orthorhombic CsAuMgTe2 in Cmme, +1.5% equibiaxial strain in (010)
functional: r²SCAN
volume: 37.0 Å³/atom

hexagonal gallium monophosphide, -0.75% equibiaxial strain in (11-20)
functional: GGA-PBEsol
volume: 19.9 Å³/atom
observed: unstrained GaP (F-43m): volume 20.24 Å³/atom (diffraction)

trigonal BaCaAg2As2 in P-3m1, -2% equibiaxial strain in (11-20)
functional: LDA+SOC
volume: 22.4 Å³/atom

In3Al4P4As3 in R3m
functional: r2SCAN+D4
volume: 23.5 Å³/atom

tetragonal AlB2N3 in I-4m2, at 4.5 GPa
functional: MACE-MPA-0 (machine-learned potential)
volume: 7.3 Å³/atom

wurtzite cadmium(II) selenide, -0.75% axial strain in the [11-20] direction
functional: SOGGA
volume: 27.9 Å³/atom
observed: unstrained CdSe (P63mc): volume 28.05 Å³/atom (diffraction)

tetragonal FeCo2Sb in I4/mmm, -1% equibiaxial strain in (001)
functional: CHGNet 0.3.0 (machine-learned potential)
volume: 13.3 Å³/atom

orthorhombic Cd2SO in Pmc2_1
functional: WC
volume: 20.1 Å³/atom

TaRh2Ga in I4/mmm
functional: LAK
volume: 15.3 Å³/atom

monoclinic elemental phosphorus (P) in P2/m
functional: HSE06+D3(BJ)
volume: 18.0 Å³/atom
observed: P (Cmce): volume 19.03 Å³/atom (293 K, diffraction)

Sc4CuRuAg4 in Cmmm
functional: N12
volume: 17.6 Å³/atom

In2Al2N3As in Pmm2
functional: r²SCAN
volume: 15.3 Å³/atom